Calculated properties

Calculations on Ba2TiNbO6 [P4/mmm] (-2% biaxial strain in the (001) plane) with PET-OMat-S (machine-learned potential) yield an energy relative to the unstrained structure of 12.10 meV/atom and an average in-plane normal stress (+ tensile, − compressive) of -7.311 GPa.
With PBE, we obtain for orthorhombic ZrTi$_{3}$O$_{8}$ [C222, orthorhombic] (-0.8% uniaxial strain along [001]) a maximum first-shell bond length around titanium of 2.085 Å and a ⟨ε$_{⊥}$⟩ of 0.338 %.
With LDA, we obtain for Ta2VMn [P2/m] (+2% biaxial strain in the (001) plane, other dimensions held) a density of states within about 0.2 eV of the Fermi energy of 0.950 states/eV per atom, a Fermi-surface average of v$_{F}$ of 3.904 10⁵ m/s, an energy relative to the unstrained structure of 16.88 meV/atom and an average in-plane normal stress (+ tensile, − compressive) of 9.244 GPa.
With PBE, we obtain for TiVO4 [I-4m2] (started as F222) a volume of 11.4 Å^3/atom.
With optB88-vdW, we obtain for monoclinic Pb$_{2}$Ge$_{2}$Se$_{2}$TeS [Pm, monoclinic] (remark: doubtful: it includes the strain energy of another functional's geometry) a formation energy of -0.38 eV per atom.
As measured, Ba3CoSb2O9 (P63/mmc) has a volume of 14.29 Å³/atom (diffraction). Calculations on 6H-Ba$_{3}$CoSb$_{2}$O$_{9}$ with PBE+U yield a volume of 14.8 Å^3/atom.
With MEAM (force field), we obtain for trigonal FeCoNi [P3m1, trigonal] (+2.4% shear strain between [0001] and [1-100]) an energy relative to the unstrained structure of 1.286 meV/atom and a shear stress of 1.494 GPa.
With LAK, we obtain for Ir2PtNiSi4 [Pm] (+1.2% uniaxial strain along [100]) a volume of 14.3 Å^3/atom.
With vdW-DF-C09, we obtain for tetragonal BaMnAsBi [I4/mmm, tetragonal] a largest atomic spin magnetic moment of 3.758 μB.
With PET-OMAD-S (machine-learned potential), we obtain for MoReS2Te2 [Imm2] (+2% biaxial strain in the (001) plane) an energy relative to the unstrained structure of 4.523 meV/atom and an average in-plane normal stress (+ tensile, − compressive) of 1.504 GPa.
With PBE, we obtain for trigonal CdZn$_{2}$Te$_{3}$ [P3m1, trigonal] (+2% uniaxial strain along [1-100]) a ⟨ε$_{⊥}$⟩ of -0.553 %.
Experiment gives AgI (F-43m) a volume of 34.31 Å³/atom (diffraction). With GFN1-xTB (tight binding), we obtain for gamma-silver(I) iodide a volume of 36.0 Å^3/atom.